According to r2SCAN, KRbU$_{2}$O$_{6}$ [Fm$\bar{3}$m] (uniaxially strained by +3% along [111]) has a net spin moment of 0.2 μB per atom.
At the r2SCAN level, pentaniobium trisilicide [I4/mcm] ((110) plane strained biaxially by -3.6%) shows a length of lattice vector a of 6.553 angstrom, a c of 11.46 angstrom, a crystal density of 7.425 g cm⁻³, an average nearest-neighbour interatomic distance of 2.522 angstrom, a minimum first-shell distance around Nb of 2.518 angstrom and a longest center-to-vertex distance in the Nb coordination polyhedron of 3.170 angstrom. As measured, unstrained Nb5Si3 (I4/mcm) has a density of 7.16 g/cm³. As measured, unstrained Nb5Si3 (β, tetragonal, I4/mcm) has a = 9.998, c = 5.067 Å.
At the WC level, NaMgSb [P4/nmm] (+2% uniaxial strain along [110]) shows a calculated E$_{g}$^dir of 1.152 eV.
According to PBEsol, Cd$_{2}$Zn$_{4}$Se$_{3}$Te$_{3}$ [P3m1] has a length of lattice vector a of 4.237 angstrom, a c of 20.89 angstrom, a crystal density of 5.655 g cm⁻³ and an average nearest-neighbour interatomic distance of 2.553 angstrom.
According to PBEsol, NbCo$_{2}$Ge [Fm$\bar{3}$m] has a lowest q = 0 optical phonon frequency ν$_{opt}$ (minus sign if imaginary) of 83.74 1/cm, a reflectance at 589 nm of 56.22 %, an index of refraction at 589 nm of 4.931, a k at 589 nm of 3.143, an index of refraction at 193 nm of 1.597 and a k at 193 nm of 2.402.
At the r2SCAN+D3(BJ) level, C12H12N2Te2 [P-1] (at 1 GPa) shows a mean atomic volume of 10 Å3/atom. In experiments on C12H12N2Te2 (P-1) at ambient pressure, the volume is 11.63 Å³/atom (93 K, diffraction).
At the HSE06+D3(BJ) level, Pd$_{5}$SnTe$_{2}$ [I4/mmm] (remark: doubtful: it includes the strain energy of another functional's geometry) shows a formation energy from the elements of -0.6 eV per atom.
According to SevenNet-l3i5 (machine-learned potential), CuSnF$_{6}$ [P$\bar{3}$1c] has an elastic modulus C$_{11}$ of 46.78 GPa, an elastic modulus C$_{12}$ of 17.68 GPa, an elastic modulus C$_{13}$ of 24.63 GPa, an elastic modulus C$_{33}$ of 85.89 GPa and an elastic modulus C$_{44}$ of -85.27 GPa.